Computed values

compound  symmetry  system  theory  remark  result  measured
trigonal Zn5CdSeTe5  P3m1  (11-20) biaxial strain, ε = +0.8%  vdW-DF  -  mh* (harmonic average over directions) 0.300 m_e  -
ZrHf2S4Se2  -  ultrathin sheet, uniaxial strain εxx = +1.6%, x ∥ shortest lattice vector  PBEsol  -  E_vac − E_CBM 5.1 eV  -
orthorhombic ZrSiO4  Cmmm  at a pressure of 12 GPa  rigid-ion Morse (force field)  without LO-TO splitting  ω_max(Γ) 1040 cm⁻¹  ZrSiO4 (zircon, tetragonal, I41/amd) at ambient pressure: highest zone-centre phonon 1008 cm⁻¹ (Raman spectroscopy)
NaTl-type LiCd  Fd-3m  -  r2SCAN  -  N(E) within ~0.2 eV of EF 0.313 states/eV per atom; average vF 10.88 10⁵ m/s  -
tetragonal NbBiO4  P-4m2  -  PBEsol  -  wavenumber of the lowest-lying optical phonon at the Brillouin zone centre (negative if imaginary) -200.8 cm⁻¹  -
cubic InK3Cl6  Fm-3m  -  GLLB-SC  -  calculated min. direct gap 6.620 eV  -
trigonal ordered Mg0.5Zn0.5Te  P3m1  (0001) plane strained biaxially by +1.6%, remaining dimensions unchanged  HSE03  -  calculated min. direct gap 1.925 eV  -
hexagonal ZnO  P6_3/mmc  -  r2SCAN+D3(BJ)  -  relative energy vs. the sphalerite-type polymorph 289.0 meV/atom  -
hexagonal B2NAs  P-6m2  -  r2SCAN+rVV10  -  atomic volume 13 Å3/atom  -
rhombohedral ordered Ga0.5Al1.5O3  R3  under +5.4% shear between [11-20] and [0001]  PBEsol  -  average nearest-neighbor distance 1.862 Å; shortest Ga nearest-neighbour distance 1.886 Å; maximum first-shell Ga–neighbour separation r_max 2.147 Å  -
ZrNiGeSi  Pmn21  -  PET-OMat-S (machine-learned potential)  -  ΔEf -0.5 eV per atom  -
trigonal ordered ZnS0.875Se0.125  P3m1  +2% axial strain in the [0001] direction  PET-OMAD-S (machine-learned potential)  -  atomic volume 20 Å3/atom  -
orthorhombic ordered Ge0.25Si0.75O2  Cmmm  (010) plane strained biaxially by +3%, remaining dimensions unchanged  PBE  without LO-TO splitting  ω_max(Γ) 827 cm⁻¹  -
orthorhombic NbZr  Cmmm  -  PBE  -  calculated VBM–CBM gap 0.0 eV  -
In2NAs  R3m  -2% uniaxial strain along [0001]  PBEsol  -  N(E) within ~0.2 eV of EF 0.139 states/eV per atom; strain energy per atom 3.272 meV/atom; uniaxial stress (tension positive) -2.425 GPa  -
monoclinic ordered Ga0.25Al0.75N  Cm  (001) plane strained biaxially by -1.5%, remaining dimensions unchanged  PET-OMAD-S (machine-learned potential)  -  strain energy per atom 6.985 meV/atom; mean in-plane stress (negative in compression) -7.204 GPa  -